Q: What does PBE give for fcc copper?
A: The volume is 11.9 Å³ per atom.
As measured, it has a volume of 11.81 Å³/atom (diffraction).

Q: What does PBE give for a (010) slab of orthorhombic titanium monosilicide (TiSi) (space group Cmmm) (12.4 Å thick film)?
A: The work function is 3.32 eV.

Q: What does PET-MAD-S 1.6 (machine-learned potential) give for a neutral indium monovacancy (V_In) in trigonal In₂AlP₂Sb (space group P3̄m1) (24 atoms per supercell, pure elements as reference)?
A: The defect formation energy is 0.93 eV.

Q: What does PBE give for PdCu3 (space group P4/mmm) (under -2% of biaxial strain in the (001) plane)?
A: The density of states within about 0.4 eV of the Fermi level is 0.365 states/eV per atom.

Task: estimate the PBEsol result for an antimony dopant on a selenium site (Sb_Se) in a sheet of In₂SeS (substitution level 1/8).
Answer: lattice constant a 3.963 Å, lattice constant b 6.859 Å, height between the outermost atoms 5.553 Å, mean distance from the doped site to its 3 nearest neighbours 2.750 Å and change in area per atom 2.232 %

Task: estimate the r²SCAN result for a neutral indium monovacancy (V_In) (site 2 of 2) in monoclinic In₂Al₂P₃As (space group Cm) (+0.5% biaxial epitaxial strain on (001) (ordered-phase indexing), 48-atom simulation cell, elemental phases as reference).
Answer: defect formation energy 4.61 eV

Q: What does PBE give for cubic LiGa₃(111) (space group Pm3̄m) (4.6 Å thick film)?
A: The work function is 4.03 eV.

Task: estimate the PBE result for orthorhombic MnIrB₄(110) (space group Pmm2) (9.7 Å thick film) (remark: doubtful).
Answer: surface energy 1.95 J/m²

Task: estimate the PBE result for hexagonal InCu₂Sb(112̄0) (space group P6̄m2) (6.3 Å thick film).
Answer: surface energy 0.76 J/m²

Task: estimate the PBE result for a free-standing 2D crystal of orthorhombic SrZrTe₆ (space group Amm2) (layer count 2).
Answer: density of states within about 0.2 eV of the Fermi level 0.345 states/eV per atom

Q: What does vdW-DF-cx give for Bi substituting for Nb in NbCrN (space group P4/nmm) (12.5% Bi)?
A: The density of states within about 0.4 eV of the Fermi level is 0.441 states/eV per atom.

Task: estimate the PBEsol result for the (110) surface of zinc-blende CdS (space group F-43m) (6.2 Å film).
Answer: electron affinity 4.12 eV
Measurements on CdS (P63mc) find an electron affinity of 4.8 eV (single crystal, photoemission).

Q: What does PBEsol give for hexagonal CoCu(112̄0) (space group P6̄m2) (8.6 Å thick film)?
A: The density of states within about 0.2 eV of the Fermi level is 1.096 states/eV per atom, the spin polarisation near the Fermi level is -66.06 % and the largest spin moment on one atom is 1.851 μB.

Q: What does HSE06@PBE give for a free-standing 2D crystal of monoclinic ZrSn₃S₈ (space group P2/m) (layer count 2)?
A: The calculated smallest direct gap is 2.107 eV.

Q: What does SevenNet-0 (machine-learned potential) give for the (10-10) surface of NiAs-type VP (space group P63/mmc) (10.7 Å film)?
A: The surface energy is 1.24 J/m².

Task: estimate the PBE result for tetragonal K₂ClBr(110) (space group P4/mmm) (9.8 Å thick film).
Answer: electron affinity 1.51 eV

Task: estimate the PBEsol result for monoclinic ZrTi₅N₆(100) (space group C2/m) (6.4 Å thick film).
Answer: surface energy 1.70 J/m²

Q: What does PBEsol give for Ru substituting for P in Li2TaPO6 (space group R3) (1 in 4)?
A: The lattice constant a is 4.956 Å, the lattice constant c is 12.94 Å, the mean distance from the doped site to its 6 nearest neighbours is 1.901 Å and the change in volume per atom is 3.340 %.

Q: What does r2SCAN+rVV10 give for the (11-20) surface of SnGeSeTe (space group R3m) (8.3 Å film)?
A: The electron affinity is 4.05 eV.

Task: estimate the PBE+U result for orthorhombic hafnium germanate (HfGeO₄) (space group Cmmm).
Answer: hole mass (harmonic mean over directions) 1.773 m_e

Task: estimate the PET-OMat-S (machine-learned potential) result for trigonal Ag₂LiCl₂Br(112̄0) (space group P3m1) (7.7 Å thick film).
Answer: surface energy 0.01 J/m²

Task: estimate the SevenNet-l3i5 (machine-learned potential) result for a magnesium dopant on a gold site (Mg_Au) (next to 4 Bi and 8 Pd) in orthorhombic Pd₆Au₃In₂Bi (space group Fmmm) (substitution level 1/6).
Answer: substitution energy -0.84 eV

Task: estimate the PBE result for a selenium dopant on an antimony site (Se_Sb) in rhombohedral Al₄P₂AsSb (space group R3m) (substitution level 1/4) (remark: doubtful).
Answer: net spin moment of the cell 0.194 μB and largest spin moment on one atom 0.015 μB

Q: What does PBE give for monoclinic Zr₄NbN₅ (space group C2/m)?
A: The density of states within about 0.4 eV of the Fermi level is 0.351 states/eV per atom.

Q: What does PBE give for the (11-20) surface of 6R-CaSi2 (space group R-3m) (5.8 Å film)?
A: The work function is 3.62 eV.

Q: What does HSE06@PBE give for cinnabar mercury telluride (space group P3₁21)?
A: The calculated band gap is 1.09 eV.
Measurements on HgTe (F-43m) find a band gap of 0 eV (a semimetal, at an unstated temperature).

Q: What does PBEsol give for a film, in (100) orientation, of NbSiAs (thickness ≈ 10 Å, N substituted for the outermost As)?
A: The work function is 4.42 eV.

Task: estimate the optB86b-vdW result for a cadmium dopant on an aluminum site (Cd_Al) in monoclinic ScAlN₂ (space group C2/m) (11.1% Cd doping, in-plane biaxial strain of +1%, (112̄0) orientation (pseudocubic {110})) (remark: doubtful).
Answer: net spin moment of the cell 0.332 μB and largest spin moment on one atom 0.066 μB

Q: What does rev-vdW-DF2 give for monoclinic Ge₂BiSb₃Te₈ (space group Cm)?
A: The mean spacing of the layers is 13.77 Å.

Q: What does PBE+D3 give for rhombohedral ZnSiPAs(112̄0) (space group R3m) (9.7 Å thick film)?
A: The work function is 4.90 eV.

Q: What does PBEsol give for rhombohedral LuInO₃(0001) (space group R3̄) (9.8 Å thick film)?
A: The ionization potential is 3.84 eV.

Task: estimate the PET-OMAD-S (machine-learned potential) result for orthorhombic GeSeS (space group Ima2) (remark: doubtful: it includes the strain energy of another functional's geometry).
Answer: energy of formation -0.24 eV per atom